According to HSE06 hybrid DFT, Zn3GeS4 in Pmm2 has a volume of 21.8 Å³ per atom.
At the PET-OMat-S (machine-learned potential) level, gallium sesquiselenide (Ga2Se3) in P61 (+0.5% (10-10) biaxial strain) shows a volume of 26.6 Å³ per atom. Experimentally, unstrained Ga2Se3 (Cc) has a volume of 24.56 Å³/atom (diffraction).
At the r2SCAN meta-GGA level, CoRh6Ni in I4/mmm (remark: doubtful) shows a volume of 13.1 Å³ per atom.
At the r2SCAN meta-GGA level, ZnNbVO6 in Cm (+1% [100] uniaxial strain) shows a volume of 11.7 Å³ per atom.